Calculated properties

We ran DFT-r2SCAN on SrSiTeO6 [P-6c2] (on the lattice of BaSiTeO6) and found that its calculated Eg is 4.0 eV. When ordered FrCs3Te1.5Se0.5 [Fmm2, No. 42] is calculated with SCAN, the calculated Eg is 1.9 eV. When Zn3PtGa4 [P4/mmm, No. 123] is calculated with DFT-r2SCAN, the calculated Eg is 0.0 eV. We ran DFT-r2SCAN on MnGa4 [Im-3m, No. 229] and found that its calculated Eg is 0.0 eV. As measured, it has a band gap of 0 eV (a metal, no gap). When ZrMoS4 [Cm, No. 8] is calculated with HISS (remark: doubtful), the calculated Eg is 0.4 eV. When CuIn2AsSe2 [I-4m2, No. 119] (lattice fixed to that of CuIn2AsTe2) is calculated with DFT (LDA), the calculated Eg is 0.0 eV. We ran r²SCAN+D4 on Al3BN4 [P-43m, No. 215] (+0.5% isotropic strain within the (110) plane) and found that its calculated Eg is 3.9 eV. When silicon ditelluride (SiTe2) [I-42d, No. 122] (uniaxial strain ε = +1.6% along [001]) is calculated with r²SCANh, the calculated Eg is 1.8 eV. When Al4NSb3 [I-42m, No. 121] (uniaxial strain ε = +1.5% along [110]) is calculated with HSE03+SOC, the calculated Eg is 0.3 eV. When LiAgAl2S4 [I-4, No. 82] is calculated with HSEsol, the calculated Eg is 3.9 eV. We ran DFT-PBEsol on TaPd2Zn [Fmmm, No. 69] (remark: doubtful: it relaxed to a cell whose proportions differ from the given one's by over 8%) and found that its calculated Eg is 0.0 eV. We ran DFT-HSE06 on Cs2MgI4 [I4/mmm, No. 139] and found that its calculated Eg is 3.5 eV. When bismuth oxytelluride (Bi2O2Te) [I4/mmm, No. 139] is calculated with HISS, the calculated Eg is 0.5 eV. We ran DFT-HSE06 on MgYGaSn [Pmmm] and found that its calculated Eg is 0.0 eV. When Ca2CdWO6 [I4/m, No. 87] (6 GPa) is calculated with DFT-r2SCAN, the calculated Eg is 3.2 eV. When Ta2Nb2Mn [Fmmm, No. 69] is calculated with DFT-PBEsol (remark: doubtful: it relaxed to a cell whose proportions differ from the given one's by over 8%), the calculated Eg is 0.0 eV.